Simulation summary

Formula & Symmetry & measured & Method & Remark & E_form [eV atom⁻¹] \\
\hline
NiTiSi₄ & R-3m, no. 166 & - & r2SCAN & doubtful: it includes the strain energy of another functional's geometry & -0.34 \\
TaAlCr₂Se₆ & R3, no. 146 & - & PBEsol & - & -0.58 \\
Al₂GaP₃ & P3m1, no. 156 & - & PBEsol & - & -0.52 \\
HfNbN2 & P4/mmm & - & r2SCAN & - & -1.51 \\
Ni₂Pt₂GeSi₃ & Pm, no. 6 & - & PBEsol & - & -0.61 \\
HfCoNi2Si4 & Pm & - & PBE & doubtful: it includes the strain energy of another functional's geometry & -0.43 \\
AgWK₂Br₆ & Fm-3m, no. 225 & - & PET-OMat-S (machine-learned potential) & - & -0.96 \\
Mn2NiAuPb2 & R3m & - & revPBE & doubtful: it includes the strain energy of another functional's geometry & 0.14 \\
Sb2S3 & Pnma & formation enthalpy = -34.656 kcal/mol (antimonite, 298 K) & PET-OMAD-S+D3(BJ) (machine-learned potential) & - & -0.42 \\
In2AlPAs2 & Cm & - & PBE & - & -0.33 \\
cubic cesium lead tribromide & Pm-3m, no. 221 & - & LAK & - & -1.66 \\
Al₂NiMn & P4/mmm, no. 123 & - & PBEsol & - & -0.45 \\
NbScPSe₂ & R3m, no. 160 & - & optB88-vdW & - & -1.21 \\
Co₃Al₃Nb₂ & P-4m2, no. 115 & - & MACE-MPA-0 (machine-learned potential) & - & -0.23 \\
Ni₆SbSe₂ & I4mm, no. 107 & - & optB88-vdW & - & -0.16 \\
ordered Ta₀.₂₅Nb₀.₇₅N & Pmm2, no. 25 & - & PET-OMAD-S (machine-learned potential) & - & -1.29 \\
Ti2SiSn & P-6m2 & - & r2SCAN & doubtful: it includes the strain energy of another functional's geometry & -0.30 \\
CaGeCl₄ & P4/nmm, no. 129 & - & optB88-vdW & - & -1.70 \\
Ti2Ga & P63/mmc & formation enthalpy = -117 kJ/mol (give or take 0.015, by high-temperature direct synthesis calorimetry) & LDA & doubtful: it includes the strain energy of another functional's geometry & -0.46 \\
CdPbSe₂ & P3m1, no. 156 & - & r2SCAN & - & -0.58 \\
Sr2TiPbO6 & Fm-3m & - & SevenNet-l3i5 (machine-learned potential) & - & -2.37 \\
ordered Sn₀.₂₅Si₀.₇₅O₂ & C2/m, no. 12 & - & r2SCAN+rVV10 & doubtful: it includes the strain energy of another functional's geometry & -2.65 \\
AuLiSb & P-43m, no. 215 & - & LDA & - & -0.23 \\
Cd2SnSiO6 & R3 & - & PBEsol & - & -1.79 \\
NiPdW₂ & Pmmm, no. 47 & - & SevenNet-l3i5 (machine-learned potential) & - & 0.07 \\
cubic tungsten carbide & - & WC (α, P-6m2): formation enthalpy = -9.67 kcal/mol (298.15 K) & LDA & - & 0.19 \\
SnHgAu₂Se₄ & I-42m, no. 121 & - & PBE & doubtful: it includes the strain energy of another functional's geometry & -0.13 \\
SnSrS₃ & P6₃mc, no. 186 & - & PBEsol+D3(BJ) & doubtful: it includes the strain energy of another functional's geometry & -1.10 \\
Ge3HfF10 & Pmmm & - & AM05 & - & -2.62 \\
NiPtFeMn & Pmmm, no. 47 & - & PBEsol & not the ground state & -0.11 \\
ordered AlP₀.₅As₀.₅ & R3m, no. 160 & - & revPBE+D3(BJ) & doubtful: it includes the strain energy of another functional's geometry & -0.44 \\
ordered Cd₀.₅Zn₀.₅O & Cm, no. 8 & - & PBE & doubtful: it includes the strain energy of another functional's geometry & -1.23 \\